First-principles data

Ti2V4O9 (P-3c1) was studied in r2SCAN meta-GGA, where its largest atomic moment equals 1.67 μB, its magnetisation equals 0.00 T and its lead of parallel spins over the best other order equals -112 meV per magnetic atom.

Sc9Te2 (Cmc21, No. 36) was studied in r2SCAN+rVV10, where its largest atomic moment equals 0.20 μB, its magnetisation equals 0.00 T and its size of the spin polarisation at Fermi level equals 1 %.

Within r2SCAN+U, FeLa2LiO6 (R-3, No. 148) is found to have a largest atomic moment of 2.65 μB, a magnetisation of 0.00 T and a lead of parallel spins over the best other order of -9 meV per magnetic atom.

Within r2SCAN+rVV10, VNi2Te3 (P21/m, No. 11) is found to have a largest atomic moment of 1.23 μB, a magnetisation of 0.00 T and a size of the spin polarisation at Fermi level of 0.00 %.

Ho2NiMnO6 (P21/c) was studied in r2SCAN+U (remark: 4f moments left out), where its largest atomic moment equals 2.70 μB, its magnetisation equals 0.54 T and its lead of parallel spins over the best other order equals 11 meV per magnetic atom.

WCr7Ho8O32 (I222, No. 23) was studied in r2SCAN+U (remark: 4f moments left out), where its largest atomic moment equals 1.45 μB, its magnetisation equals 0.15 T and its lead of parallel spins over the best other order equals 3 meV per magnetic atom.

Within r2SCAN+U, VCoMg30O32 (P4/mmm, No. 123) is found to have a largest atomic moment of 2.58 μB, a magnetisation of 0.00 T and a lead of parallel spins over the best other order of -4 meV per magnetic atom.

VAs (P63/mmc, No. 194) was studied in r2SCAN+rVV10, where its largest atomic moment equals 1.53 μB, its magnetisation equals 0.00 T, its size of the spin polarisation at Fermi level equals 0.00 % and its lead of parallel spins over the best other order equals -94 meV per magnetic atom.

Within r2SCAN meta-GGA, CoFe2Mn (I4/mmm, No. 139) is found to have a largest atomic moment of 3.55 μB, a magnetisation of 0.69 T, a size of the spin polarisation at Fermi level of 34 % and a lead of parallel spins over the best other order of -36 meV per magnetic atom.

Y7Te2 (Pnma, No. 62) was studied in r2SCAN+rVV10 (remark: the magnetic order is undecided), where its largest atomic moment equals 0.31 μB, its magnetisation equals 0.03 T and its size of the spin polarisation at Fermi level equals 3 %.

Mo16PdMg7O32 (I-42m, No. 121) was studied in r2SCAN+U, where its largest atomic moment equals 1.76 μB and its magnetisation equals 0.00 T.

Within HSE06 hybrid DFT, FeLiGeO4 (Imma, No. 74) is found to have a largest atomic moment of 4.05 μB and a magnetisation of 0.82 T.

Mo3Mn3C (Fd-3m) was studied in r2SCAN meta-GGA, where its largest atomic moment equals 3.10 μB, its magnetisation equals 0.37 T and its size of the spin polarisation at Fermi level equals 14 %.

Mn2O4B (P21/c, No. 14) was studied in HSE06 hybrid DFT, where its largest atomic moment equals 4.19 μB, its magnetisation equals 0.00 T and its lead of parallel spins over the best other order equals -26 meV per magnetic atom.

Within r2SCAN meta-GGA, ZrSc (P-6m2, No. 187) is found to have a largest atomic moment of 0.14 μB, a magnetisation of 0.07 T, a size of the spin polarisation at Fermi level of 3 % and a lead of parallel spins over the best other order of 4 meV per magnetic atom.

Ne63F (Fm-3m, No. 225) was studied in rev-vdW-DF2 (remark: the magnetic order is undecided), where its largest atomic moment equals 0.98 μB, its magnetisation equals 0.01 T and its size of the spin polarisation at Fermi level equals 100 %.

Within r2SCAN meta-GGA, Cs2Au3Sn2 (R-3m) is found to have a largest atomic moment of 0.29 μB, a magnetisation of 0.00 T, a size of the spin polarisation at Fermi level of 0.00 % and a lead of parallel spins over the best other order of -8 meV per magnetic atom.

Within r2SCAN+rVV10, Ga3MgCe (I-4m2, No. 119) (remark: the magnetic order is undecided) is found to have a largest atomic moment of 0.98 μB, a magnetisation of 0.00 T, a size of the spin polarisation at Fermi level of 0.00 % and a lead of parallel spins over the best other order of -2 meV per magnetic atom.

CrZr7(P2O7)8 (P-1) was studied in PBE0 (remark: the magnetic order is undecided), where its largest atomic moment equals 1.66 μB and its magnetisation equals 0.02 T.

Within r2SCAN meta-GGA, MoZr26O54 (Fm-3m, No. 225) (remark: the magnetic order is undecided) is found to have a largest atomic moment of 1.27 μB and a magnetisation of 0.03 T.

Within r2SCAN+rVV10, Gd2C (R-3m, No. 166) is found to have a largest atomic moment of 7.09 μB, a magnetisation of 2.61 T, a size of the spin polarisation at Fermi level of 2 % and a lead of parallel spins over the best other order of 42 meV per magnetic atom. In the lab, it shows a saturation moment per atom of 5.2 μB (anti-CdCl2-type layered rhombohedral, single crystal, 2 K, vibrating sample magnetometry).

Within r2SCAN meta-GGA, CoHf2Si2 (C2/m, No. 12) is found to have a largest atomic moment of 0.81 μB, a magnetisation of 0.00 T, a size of the spin polarisation at Fermi level of 0.00 % and a lead of parallel spins over the best other order of -11 meV per magnetic atom.

Sr2GdRuO6 (P21/c) was studied in r2SCAN meta-GGA, where its largest atomic moment equals 6.82 μB, its magnetisation equals 0.00 T and its lead of parallel spins over the best other order equals -36 meV per magnetic atom.

Within r2SCAN meta-GGA, Sc3Mg4Al (P4mm) (remark: the magnetic order is undecided) is found to have a largest atomic moment of 0.33 μB, a magnetisation of 0.06 T, a size of the spin polarisation at Fermi level of 41 % and a lead of parallel spins over the best other order of 2 meV per magnetic atom.

Within HSE06 hybrid DFT, V2In2O7 (C2/m, No. 12) is found to have a largest atomic moment of 0.76 μB and a magnetisation of 0.16 T.

Within r2SCAN meta-GGA, Heusler GaMnCo2 is found to have a largest atomic moment of 2.95 μB, a magnetisation of 1.12 T, a size of the spin polarisation at Fermi level of 20 % and a lead of parallel spins over the best other order of 26.3 meV per magnetic atom. When it is measured, the ordered moment is 3 μB (L21, for Mn) and the saturation moment per atom is 1.01 μB (L21, spontaneous magnetisation at 4.2 or 5 K).

CoScSi (P4/nmm, No. 129) was studied in r2SCAN meta-GGA (remark: the magnetic order is undecided), where its largest atomic moment equals 0.21 μB, its magnetisation equals 0.00 T, its size of the spin polarisation at Fermi level equals 0.00 % and its lead of parallel spins over the best other order equals 0.0 meV per magnetic atom.

Within r2SCAN meta-GGA, FeTi2Si2 (C2/m, No. 12) is found to have a largest atomic moment of 1.09 μB, a magnetisation of 0.00 T, a size of the spin polarisation at Fermi level of 0.00 % and a lead of parallel spins over the best other order of -22 meV per magnetic atom.

M'-TaGdO4 was studied in HSE06 hybrid DFT (remark: the magnetic order is undecided), where its largest atomic moment equals 6.88 μB, its magnetisation equals 0.00 T and its lead of parallel spins over the best other order equals -1 meV per magnetic atom. Experimentally, TaGdO4 (C2/c) has a saturation moment per atom of 1.147 μB (powder, saturating magnetisation at 2 K and 9 T).

Within r2SCANh, HfAl7InLa7O24 (Cm, No. 8) is found to have a largest atomic moment of 0.27 μB, a magnetisation of 0.00 T and a lead of parallel spins over the best other order of -3 meV per magnetic atom.

BaMn2Ru4O11 (P63mc) was studied in r2SCAN meta-GGA, where its largest atomic moment equals 3.49 μB, its magnetisation equals 0.11 T, its size of the spin polarisation at Fermi level equals 100 % and its lead of parallel spins over the best other order equals -57 meV per magnetic atom.

D03 Mn3Si was studied in r2SCAN meta-GGA, where its largest atomic moment equals 3.08 μB, its magnetisation equals 0.26 T, its size of the spin polarisation at Fermi level equals 100 % and its lead of parallel spins over the best other order equals -124 meV per magnetic atom. Experimentally, it has an ordered moment of 2 μB (Heusler type, for Mn, Mn I site, approximate).